Simulation summary

compound; symmetry; system; lab value; theory; remark; result
orthorhombic GaAlSc4N6; No. 65; -; -; PBEsol; doubtful: the gap is so narrow that the bands may be inverted; harmonic average of the effective mass of holes over crystal directions 0.337 m0
SC16 aluminium arsenide(0 0 1) surface; -; 13.9 Å film; AlAs (zincblende, F-43m): electron affinity 3.5 eV (298 K); PBEsol; -; electron affinity 4.28 eV
monoclinic MnPS3 (manganese thiophosphate); No. 12; free-standing 2D crystal, 1 layer; MnPS3 (layered MPS3 structure, C2/m): work function 5.45 eV (few layers, 13 layers, (001) face, ARPES secondary electron cutoff); LDA; not the ground state; work function 5.32 eV
NiWO4; P2/c; (001) surface, 5.0 Å film; -; PBE; -; ionisation energy 6.57 eV
Ag3Al5; Amm2; neutral Al-on-Ag antisite (next to 4 Ag and 8 Al), 32-atom cell, Al-rich; -; MACE-MPA-0 (machine-learned potential); -; E_form 0.13 eV
rhombohedral Ta2LiNaO6; No. 146; -; -; PBE; -; harmonic average of the effective mass of holes over crystal directions 2.646 m0
triclinic SiO2 (silicon(IV) oxide); No. 1; Ga incorporated on the Si sublattice (site 4 of 4), 1 in 8; -; PBEsol; doubtful: it includes the strain energy of another functional's geometry; substitution energy 5.84 eV
tetragonal IrO2 (iridium(IV) oxide); No. 136; (0 0 1) facet, 7.9 Å film; -; r²SCAN; -; work function 4.97 eV